Computed values

* tetragonal Zn2PtMn in I4/mmm, tetragonal, external pressure of 3 GPa: vdW-DF volume 14.5 Å³ per atom
* rhombohedral InScS2 in R3m, rhombohedral: LAK volume 24.9 Å³ per atom
* K2Ta2Se3S in P3m1: DFT (LDA) volume 20.6 Å³ per atom
* orthorhombic Bi2In6Ti15As in Fmmm, orthorhombic: hybrid DFT (HSE06) volume 18.1 Å³ per atom
* monoclinic Zn4Cd3Te7 in Cm, monoclinic: Stillinger-Weber (force field) volume 30.7 Å³ per atom
* trigonal Re2MnO8 in P-3m1, trigonal, (0001)-plane biaxial strain: +0.5%: rVV10 (remark: not the ground state) volume 16.2 Å³ per atom
* tetragonal Pt3Fe in I4/mmm, tetragonal: MACE-MPA-0 (machine-learned potential) volume 14.9 Å³ per atom; vs experiment: Pt3Fe (Pm-3m): volume 14.42 Å³/atom (diffraction)
* tetragonal Ga3PtRu2 in P4/mmm, tetragonal: DFT (r2SCAN) volume 13.9 Å³ per atom
* rhombohedral ZnHg3Se2Te2 in R3m, rhombohedral: Stillinger-Weber (force field) volume 29.2 Å³ per atom
* Mg2LaBiO6 in R3, R3 order with 50% unlike pairs: DFT (r2SCAN) volume 12.8 Å³ per atom
* tetragonal SmSb2O4Cl in P4/mmm, tetragonal: SOGGA volume 15.3 Å³ per atom
* orthorhombic Pb4Pd in Ccce, orthorhombic: DFT (PBEsol) volume 26.8 Å³ per atom